First-principles data

ScIrGa in Pnma, #62
functional: HISS
density of states within about 0.4 eV of the Fermi level: 0.399 states/eV per atom

Pt₂Ni₆Ge₃Si₅ in Pm, #6
functional: AM05
density of states within about 0.4 eV of the Fermi level: 0.321 states/eV per atom

(1 0 0) AuAg₂ surface in Immm, #71, 5.7 Å film
functional: HSE06 hybrid DFT
work function: 4.2 eV

SrPd₂Zn in C2/m, #12, point defect V_Zn× (site 2 of 2), 36-atom cell, from the pure elements
functional: rev-vdW-DF2
remark: doubtful: it includes the strain energy of another functional's geometry
defect formation energy: 1.6 eV

Ba₂OsH₆ in Fm3̄m, #225, point defect V_H×, 36-atom cell, from the pure elements
functional: r2SCAN meta-GGA
defect formation energy: 1.7 eV

ZnAl4GeN6 in Cm, neutral Zn-on-Al antisite (site 2 of 2), 36-atom cell, from the pure elements
functional: WC
remark: doubtful: it includes the strain energy of another functional's geometry
defect formation energy: 4.3 eV

(1 1 0) FePt₄ surface in I4/m, #87, 8.7 Å film
functional: r2SCAN meta-GGA
work function: 5.2 eV

CsAuH₃ in I4/mmm, #139
functional: PET-MAD-S 1.6 (machine-learned potential)
shear modulus (Hill average): 10.15 GPa
Young's modulus (Hill average): 25.12 GPa
elastic constant C11: 32.08 GPa
elastic constant C12: 3.98 GPa
elastic constant C13: 9.83 GPa
elastic constant C33: 32.89 GPa

CaSnCd₂O₄ in Pmm2, #25
functional: r2SCAN meta-GGA
volume: 18 Å³/atom

Zr₃NbSi₄C₈ in Pm, #6, point defect V_Si× (site 4 of 4), 32-atom cell
functional: r2SCAN meta-GGA
remark: doubtful: the average over energy may be far from the value at the Fermi level itself, and can even change the other way
density of states within about 0.4 eV of the Fermi level: 0.181 states/eV per atom

NaBS₂ in R3̄c, #167, point defect Te_S (2-fold site), 1 in 24
functional: HISS
calculated widest gap near the Fermi level: 3.907 eV
calculated gap between filled and empty levels: 3.907 eV

(0 0 1) MgAg₃ZnGa surface in P2₁/m, #11, 8.9 Å film
functional: r2SCAN+SOC
surface energy: 0.7 J/m2

Ni2Pt2TiSi3 in P2
functional: DFT (PBEsol)
calculated band gap: 0.0 eV

Mn₂AlO₆, (101̄0)-oriented slab, about 8 Å thick (on the ordered crystal's own axes), with Zn for the outermost Mn
functional: HSE06 hybrid DFT
calculated band gap: 0.0 eV

Y₂CoIr₂Rh in C2/m, #12
functional: DFT (PBEsol)
mean distance from Ir to its 6 nearest neighbours: 2.617 Å
mean distance from Co to its 6 nearest neighbours: 2.560 Å

ZrCoZn in P31m, #157, point defect Au_Co (9-fold site), 1 in 9
functional: BEEF-vdW
density of states within about 0.4 eV of the Fermi level: 0.835 states/eV per atom
spin polarisation near the Fermi level: -2.59 %
largest spin moment on one atom: 0.491 μB

CaLa₂Pd₃ in P4/mmm, #123
functional: HISS
density of states within about 0.4 eV of the Fermi level: 0.493 states/eV per atom

NiAuSnSb in P3m1, #156
functional: r2SCAN meta-GGA
calculated band gap: 0.0 eV

TiCo6P4 in P-6m2, S substituting for P (6-fold site), 1 in 12
functional: r2SCAN meta-GGA
density of states within about 0.4 eV of the Fermi level: 0.785 states/eV per atom

LaBiAl₂O₆ in R3, #146, point defect V_O× (site 2 of 2), 40-atom cell, from the pure elements
functional: DFT (PBEsol)
defect formation energy: 5.0 eV

In₃Ga₄P₆As in Cm, #8, point defect V_P× (site 6 of 6), 28-atom cell
functional: r2SCAN meta-GGA
mean outward shift of the defect site's first shell of neighbours: -0.215 Å
largest shift of a host atom: 0.473 Å

GaSF in P3m1, #156
functional: rVV10
mean electron mass: 0.26 m_e

Sc₆As₅Se in C2/m, #12
functional: r2SCAN meta-GGA
lattice constant a: 6.702 Å
lattice constant b: 11.61 Å
lattice constant c: 6.703 Å

NbW₃Mo₂ in P4/mmm, #123, point defect V_W× (next to 4 Mo and 4 W), 24-atom cell
functional: r2SCAN meta-GGA
mean outward shift of the defect site's first shell of neighbours: -0.022 Å
largest shift of a host atom: 0.034 Å

(101̄0) Hf₂VC₃ surface in P3̄m1, #164, 5.5 Å film
functional: HSE06 hybrid DFT
remark: doubtful: it includes the strain energy of another functional's geometry
surface energy: 3.2 J/m2

rutile GeO2 in P42/mnm, Ta substituting for Ge, 1 in 16
functional: AM05
remark: doubtful: it includes the strain energy of another functional's geometry
substitution energy: -1.9 eV

(0 1 0) Ba₂InPbP surface in P2₁/m, #11, 9.5 Å film
functional: HSEsol
calculated band gap: 0.3 eV

AgCd₂AlO₄ in I4̄2m, #121, point defect Bi_Cd, 1 in 8
functional: r2SCAN meta-GGA
substitution energy: 1.0 eV

RbMn₂Cr₃S₈ in Cm, #8
functional: DFT (PBEsol)
calculated band gap: 0.0 eV

HfTiV₂Se₈, nanosheet
functional: BEEF-vdW
remark: doubtful
work function: 5.5 eV

Mo₅Se₉Te in Cm, #8, nanosheet, 1 layer
functional: HSE06+D3(BJ)
calculated smallest direct gap: 1.927 eV
observed: MoSe1.8Te0.2 (alloy, P63/mmc): optical gap = 1.49 eV (1 layer, photoluminescence peak)

InGa₃ScAlN₆ in R3, #146
functional: HSE06 hybrid DFT
calculated band gap: 3.0 eV